Calculated properties

Experiment gives Ta2O5 (phase not stated) a band gap of 4.0 eV (n-type).
Task: estimate the MS2 result for tantalum(V) oxide (Ta2O5) (space group I4/mmm, #139).
Answer: theoretical band gap 1.91 eV

Task: estimate the RPBE result for Pb2MnHgO4 (space group P4/mmm, #123) (at 7.5 GPa).
Answer: theoretical band gap 0.00 eV

As measured, CsCl (Pm-3m) has a band gap of 8.3 eV.
Task: estimate the GW (G₀W₀@PBE) result for rock-salt CsCl (space group Fm-3m).
Answer: theoretical band gap 7.64 eV

Measurements on unstrained Li3Sb (β, Fm-3m) find a band gap of 1.25 eV.
Task: estimate the LDA result for lithium antimonide (Li3Sb) (space group Fm-3m, #225) (on the lattice of Li3Bi).
Answer: theoretical band gap 0.73 eV

In experiments on unstrained TlBr (CsCl type, Pm-3m), the band gap is 2.68 eV.
Task: estimate the HSE06@PBE result for rock-salt TlBr (space group Fm-3m) (+2.4% uniaxial strain along [001], other dimensions held).
Answer: theoretical band gap 2.60 eV

Experimentally, Ba2BiTaO6 (R-3) has a band gap of 3.2 eV (film, 40 nm, optical absorption).
Task: estimate the r2SCANh result for Ba2BiTaO6 (space group Pmm2, #25).
Answer: theoretical band gap 2.80 eV

Task: estimate the HSE06@PBE result for ordered Ge1.5Si1.5N4 (space group Cc, #9) (-1.2% biaxial strain in the (001) plane).
Answer: theoretical band gap 4.93 eV

Measurements on unstrained RbF (Fm-3m) find a band gap of 10.3 eV.
Task: estimate the HSE06@PBE result for rock-salt RbF (space group Fm-3m) (-1% biaxial strain in the (110) plane).
Answer: theoretical band gap 7.58 eV

Task: estimate the HSE06@PBE result for InGa3Al2N6 (space group P3m1).
Answer: theoretical band gap 2.20 eV

Q: What does vdW-DF-cx give for NbTi3O8 (space group P2/m, #10) (+2% biaxial strain in the (010) plane, other dimensions held)?
A: The theoretical band gap is 0.00 eV.

In experiments on Al3GaO6 (alloy, R-3c), the band gap is 7.88 eV (film, XPS energy-loss onset).
Task: estimate the LDA result for Al3GaO6 (space group R3).
Answer: theoretical band gap 4.50 eV

Q: What does PBEsol give for TiVO4 (space group Cmmm, #65) (+2.4% biaxial strain in the (100) plane)?
A: The theoretical band gap is 0.00 eV.